{"formula": "WMn2Si", "sg": "Fm-3m", "xc": "DFT (PBEsol)", "VRH Poisson's ratio": 0.294, "polycrystalline P-wave velocity [km s⁻¹]": 6.555, "polycrystalline transverse sound velocity [km s⁻¹]": 3.542, "θD from the mean sound velocity [K]": 517.3}
{"formula": "A15 V3Pd", "xc": "HSE06 hybrid DFT", "VRH Poisson's ratio": 0.312, "polycrystalline P-wave velocity [km s⁻¹]": 6.634, "polycrystalline transverse sound velocity [km s⁻¹]": 3.470, "θD from the mean sound velocity [K]": 485.8}
{"formula": "Ba2YSnO6", "sg": "Fm-3m", "xc": "DFT (PBEsol)", "VRH Poisson's ratio": 0.292}
{"formula": "W", "sg": "Im-3m", "xc": "DFT (PBEsol)", "VRH Poisson's ratio": 0.292, "polycrystalline P-wave velocity [km s⁻¹]": 5.232, "polycrystalline transverse sound velocity [km s⁻¹]": 2.835, "θD from the mean sound velocity [K]": 376.3, "observed": "Poisson's ratio 0.28 (wire), longitudinal speed of sound 5.2 km/s (298 K), transverse speed of sound 2.9 km/s, Debye temperature 383 K (calorimetric, low-temperature limit)"}
{"formula": "MgYIr4", "sg": "F-43m", "xc": "DFT (PBEsol)", "VRH Poisson's ratio": 0.353}
{"formula": "VCr3Ru4", "sg": "Im-3m", "xc": "DFT (PBEsol)", "VRH Poisson's ratio": 0.361, "polycrystalline P-wave velocity [km s⁻¹]": 6.106, "polycrystalline transverse sound velocity [km s⁻¹]": 2.844, "θD from the mean sound velocity [K]": 406.9}
{"formula": "Nb2TiVS5O3", "sg": "Cm", "xc": "DFT (PBEsol)", "VRH Poisson's ratio": 0.311, "polycrystalline P-wave velocity [km s⁻¹]": 6.156, "polycrystalline transverse sound velocity [km s⁻¹]": 3.224, "θD from the mean sound velocity [K]": 424.3}
{"formula": "Ag2Te3S", "sg": "Cc", "xc": "DFT (PBEsol)", "remark": "doubtful", "VRH Poisson's ratio": 0.343, "polycrystalline P-wave velocity [km s⁻¹]": 3.283}
{"formula": "Sc4As3Se", "sg": "Pm-3m", "xc": "DFT (PBEsol)", "VRH Poisson's ratio": 0.236, "polycrystalline P-wave velocity [km s⁻¹]": 5.849, "polycrystalline transverse sound velocity [km s⁻¹]": 3.437, "θD from the mean sound velocity [K]": 419.8}
{"formula": "LiCu3ZrSe4", "sg": "P-43m", "xc": "SevenNet-0 (machine-learned potential)", "VRH Poisson's ratio": 0.347, "polycrystalline P-wave velocity [km s⁻¹]": 3.572, "polycrystalline transverse sound velocity [km s⁻¹]": 1.729, "θD from the mean sound velocity [K]": 205.6}
{"formula": "Cs3IrH6", "sg": "Fm-3m", "xc": "DFT (PBEsol)", "VRH Poisson's ratio": 0.270, "polycrystalline P-wave velocity [km s⁻¹]": 2.729, "polycrystalline transverse sound velocity [km s⁻¹]": 1.532, "θD from the mean sound velocity [K]": 193.7}
{"formula": "Rb2PoBr6", "sg": "Fm-3m", "xc": "DFT (PBEsol)", "VRH Poisson's ratio": 0.287, "polycrystalline P-wave velocity [km s⁻¹]": 2.149, "polycrystalline transverse sound velocity [km s⁻¹]": 1.173, "θD from the mean sound velocity [K]": 118.9}
{"formula": "MnPd2Pt2Zn3", "sg": "Pmmm", "xc": "HSE06 hybrid DFT", "VRH Poisson's ratio": 0.319, "polycrystalline P-wave velocity [km s⁻¹]": 4.490, "polycrystalline transverse sound velocity [km s⁻¹]": 2.317, "θD from the mean sound velocity [K]": 316.7}
{"formula": "Hf4AuS8", "sg": "F-43m", "xc": "DFT (PBEsol)", "VRH Poisson's ratio": 0.344, "polycrystalline P-wave velocity [km s⁻¹]": 3.868, "polycrystalline transverse sound velocity [km s⁻¹]": 1.888, "θD from the mean sound velocity [K]": 226.8}
{"formula": "Co2Ni3", "sg": "C2/m", "xc": "DFT (PBEsol)", "VRH Poisson's ratio": 0.282, "polycrystalline P-wave velocity [km s⁻¹]": 6.493, "polycrystalline transverse sound velocity [km s⁻¹]": 3.578, "θD from the mean sound velocity [K]": 544.0}
{"formula": "delta-VN", "xc": "optPBE-vdW", "VRH Poisson's ratio": 0.280, "polycrystalline P-wave velocity [km s⁻¹]": 9.258, "polycrystalline transverse sound velocity [km s⁻¹]": 5.119, "θD from the mean sound velocity [K]": 821.8, "observed": "Debye temperature 420 K (B1, calorimetric, computed per mole of metal atoms only, low-temperature specific heat); VN (Fm-3m): Poisson's ratio 0.256 (film, VRH average of measured elastic constants)"}